Calculated properties

Sc2Ni4Pt4ZnAu (Pmm2); r2SCAN meta-GGA; DOS near EF (about ±0.4 eV) 0.659 states/eV per atom; energy of mixing ΔE_mix (reference states: ScNi₂Pt₂Au and ScNi₂Pt₂Zn, both in space group Imm2) -7.538 meV/atom
CaPtAl (P6̄2m), (101̄0) surface plane, t_film = 17.8 Å; MS1 (remark: doubtful); DOS near EF (about ±0.2 eV) 0.432 states/eV per atom
Nb₈AsP₇ (P1); GGA-PBEsol; cell parameter a 4.719 Å; cell parameter along the b axis 6.133 Å; c lattice constant 9.435 Å
In₅CN₄ (I4/m); PET-OMAD-S (machine-learned potential); V/N 12.8 Å^3/atom
Be₃ZnTe₄ (P4̄3m), boron on the beryllium site (B(Be)), B doping level: 8.33%; HISS (remark: doubtful: the cells may be in different spin or electronic states, so their differences needn't come from the stated change); computed largest spacing between adjacent energy levels near the Fermi level 1.838 eV; computed energy of the lowest unoccupied state relative to the highest occupied state 0.320 eV
tetragonal perovskite PbVO₃; HSE06 hybrid DFT; max. atomic spin moment ms 1.004 μ_B
P4N6O (Pnnm), (010) surface, 3.4 Å film; TASK; E_vac − E_VBM 6.06 eV
A15 Mo₃Ge, indium on the molybdenum site (In(Mo)), 1-in-24 replacement; r2SCAN meta-GGA; cell parameter a 4.957 Å; doped-site bond distance d_avg, averaged over the 14 nearest neighbours 2.918 Å; change in cell volume per atom 1.397 %
Sr₂CuF₆ (Cmce), neutral missing copper atom (v(Cu)), 36 atoms per supercell, pure elements as reference; r2SCAN meta-GGA (remark: doubtful: it includes the strain energy of another functional's geometry); formation energy 4.14 eV
Pt₂AgSe₄ (P2/m), phosphorus on the selenium site (P(Se)) (next to 1 Ag and 3 Pt), 1-in-16 replacement; r2SCAN meta-GGA; computed energy of the lowest unoccupied state relative to the highest occupied state 0.000 eV
Y3Cu4Si2Ge2 (Cm); SevenNet-0 (machine-learned potential); arithmetic mean of the Voigt and Reuss shear moduli 38.07 GPa; Hill-averaged Young's modulus 102.0 GPa; maximum zone-centre vibrational frequency of the computational cell 320.3 cm-1; energy of mixing ΔE_mix (reference states: Y₃Cu₄Si₄ and Y₃Cu₄Ge₄, both in space group Immm) -1.121 meV/atom; isotropic Poisson ratio (VRH) 0.340; isotropic aggregate VP 4.999 km/s
ZrSnS₃Se (Cm), 2D form, 1L; HSE06+D3; cleavage energy 0.21 J/m^2
gamma′-Ni₃Al (Pm3̄m); HSEsol; DOS near EF (about ±0.4 eV) 0.238 states/eV per atom; spin polarisation of the electronic states near the Fermi level -8.38 %; max. atomic spin moment ms 0.501 μ_B; vs measured: ordered moment 0.075 μB (cubic Cu3Au type (L1_2), for Ni, magnetisation)
PdZrAs₂ (P4/nmm), (100) surface plane, t_film = 9.7 Å; GGA-PBEsol; computed bandgap energy 0.00 eV
UPS (P4/nmm), Br substituting for S, 25% Br; GGA-PBEsol; DOS near EF (about ±0.4 eV) 1.819 states/eV per atom; spin polarisation of the electronic states near the Fermi level 69.13 %; total magnetization of the cell 9.076 μ_B; max. atomic spin moment ms 1.899 μ_B
CoTeBr (C2/m), neutral Co interstitial, 36-atom cell; vdW-DF; computed energy of the lowest unoccupied state relative to the highest occupied state 0.036 eV
NaLa₂RuO₆ (P2₁/c), magnesium on the sodium site (Mg(Na)), 1-in-4 replacement; HISS (remark: not the ground state); computed energy of the lowest unoccupied state relative to the highest occupied state 2.319 eV; total magnetization of the cell 11 μ_B; max. atomic spin moment ms 1.911 μ_B
Pt₂AuGa₂ (P4/mbm); GGA-PBEsol (remark: without LO-TO splitting); maximum zone-center phonon frequency (no LO-TO splitting) 256 cm-1
Y₅Pd₄In (P4/mmm), (101) surface plane, t_film = 3.4 Å; GGA-PBEsol; E_surf 1.45 J/m^2
LaPd₈In₂ (P1̄), gold on the palladium site (Au(Pd)) (site 4 of 4), 1-in-24 replacement; HSE06 hybrid DFT; DOS near EF (about ±0.4 eV) 0.308 states/eV per atom
ZrTeS4, Sb substituting for S (next to 2 Te and 1 Zr) in a sheet, 1 in 48; r2SCAN+D3(BJ)-ATM (remark: doubtful: the cells may differ in a second way, such as a distortion that only some of them made, so their differences needn't come from the stated change); computed largest spacing between adjacent energy levels near the Fermi level 1.096 eV; computed energy of the lowest unoccupied state relative to the highest occupied state 0.345 eV
A15 Ta₃Au, tungsten on the tantalum site (W(Ta)), 1-in-24 replacement; r2SCAN meta-GGA; cell parameter a 5.204 Å; doped-site bond distance d_avg, averaged over the 14 nearest neighbours 3.007 Å; change in cell volume per atom -0.398 %
Zn₂GeO₄ (I4₁/amd); r2SCAN meta-GGA; cell parameter a 5.899 Å; c lattice constant 8.352 Å
HfSTe (P3m1), sheet, 2 layers; optB86b-vdW; DOS near EF (about ±0.2 eV) 0.218 states/eV per atom
Y₅CS₅ (C2/m), (100) surface plane, t_film = 11.5 Å; r2SCAN+rVV10 (remark: doubtful: it includes the strain energy of another functional's geometry); E_surf 1.54 J/m^2
La₂AgSi₃ (Fmmm), lutetium on the lanthanum site (Lu(La)) (next to 4 Ag and 8 Si), 1-in-8 replacement; r2SCAN meta-GGA; DOS near EF (about ±0.4 eV) 0.365 states/eV per atom
WMoS₄, vanadium on the molybdenum site in a sheet, 1-in-6 replacement; HSE06 hybrid DFT; computed largest spacing between adjacent energy levels near the Fermi level 1.890 eV; computed energy of the lowest unoccupied state relative to the highest occupied state 0.000 eV
AcCN₂F (P2₁/m); r2SCAN+SOC; directional harmonic mean hole mass ⟨1/mh*⟩⁻¹ 0.948 m_e
Y₂FePt₃Si₄ (C222); r2SCAN meta-GGA; cell parameter a 5.747 Å; cell parameter along the b axis 5.751 Å; c lattice constant 9.993 Å
ZrTiMoCu (F4̄3m), magnesium on the titanium site (Mg(Ti)), 1-in-8 replacement; r2SCAN+rVV10; DOS near EF (about ±0.4 eV) 0.688 states/eV per atom
Mg₃HgS₄ (Cmmm), arsenic on the sulfur site (As(S)) (next to 2 Hg and 4 Mg), 1-in-16 replacement; DFT-LDA (remark: doubtful); total magnetization of the cell 0.149 μ_B; max. atomic spin moment ms 0.053 μ_B
NbSiSb (P4/nmm), (100) surface plane, t_film = 5.4 Å; TASK; work function 4.07 eV